Calculated properties

formula, symmetry, case, functional, remark, result, expt.
BiSbSTe2, R3m, -1% biaxial strain in the (0001) plane, PBE+D3(BJ), doubtful, static relative permittivity 121.7, -
AlCoRu, I4mm, -, DFT-LDA, -, "near-Fermi-level density of states (DOS, window half-width ≈ 0.2 eV) 1.056 states/eV per atom; average Fermi velocity 2.333 10⁵ m/s; spin polarization around the Fermi energy -4.26 %; maximum local spin moment 1.276 μB", -
NbTa2VS8, Pmmm, -, r2SCAN meta-GGA, -, total magnetic moment per atom 0.17 μ_B/atom, -
Cd2CaP2, P-3m1, +1% biaxial strain parallel to (0001), DFT (PBEsol), -, lattice parameter a 4.295 angstrom; unit-cell parameter c 6.882 angstrom; density 4.938 g/cc; mean distance to the closest neighbouring atom 2.689 angstrom; min. Ca–1NN distance 2.973 angstrom; distance from Ca to its farthest first-shell neighbor 2.973 angstrom, "unstrained Cd2CaP2 (CaAl2Si2 type, P-3m1): density = 4.87 g/cm³ (X-ray density, X-ray diffraction); unstrained Cd2CaP2 (P-3m1): a = 4.277, c = 7.031 Å (diffraction)"
Hg4InFeO7, P63/mmc, -, PBE+U, -, total magnetic moment per atom 0.39 μ_B/atom, -
Mg2SbCl, R3m, -, PBE+D3(BJ), doubtful: the cell is unstable against strain in DFT, elastic stiffness c11 68.09 GPa; elastic stiffness c12 40.76 GPa; elastic stiffness c13 16.51 GPa; elastic stiffness c33 32.07 GPa; elastic stiffness c44 18.32 GPa, -
Ni8CoFe2Mn, Pmm2, -, PET-OMat-S (machine-learned potential), -, minimum optical phonon frequency ω_min at the Γ point (imaginary modes negative) 111.2 cm-1, -
Pt, Fm-3m, -, DFT (PBE), -, "near-Fermi-level density of states (DOS, window half-width ≈ 0.2 eV) 1.788 states/eV per atom; average Fermi velocity 4.332 10⁵ m/s; isotropic shear modulus μ (Hill approximation) 63.37 GPa; E_VRH 175.4 GPa; elastic stiffness c11 316.0 GPa; elastic stiffness c12 219.6 GPa", "shear modulus = 61 GPa (fcc), Young's modulus = 170 GPa (fcc), C11 = 347 GPa (fcc), C12 = 250.7 GPa (single crystal, 300 K)"
Cd3BN3, P4/mmm, uniaxial strain ∥ [100]: +1%, r2SCAN meta-GGA, -, volume 13.5 A^3/atom, -
dicobalt boride (Co2B), I4/mcm, -, DFT-LDA, -, density 8.721 g/cc; mean distance to the closest neighbouring atom 2.082 angstrom; lattice parameter a 4.872 angstrom; unit-cell parameter c 4.129 angstrom; average of the 15 shortest interatomic distances from the Co site 2.410 angstrom, "density = 8.05 g/cm³ (tetragonal), a = 5.006, c = 4.212 Å (tetragonal)"
Sn3Si5, P3m1, -, revPBE, -, "near-Fermi-level density of states (DOS, window half-width ≈ 0.2 eV) 0.229 states/eV per atom", -
zeta-Zn13Fe, -, +1.5% [100]/[010] shear strain, PW91, -, "near-Fermi-level density of states (DOS, window half-width ≈ 0.4 eV) 0.292 states/eV per atom; strain energy 0.732 meV per atom; shear stress 1.180 GPa", -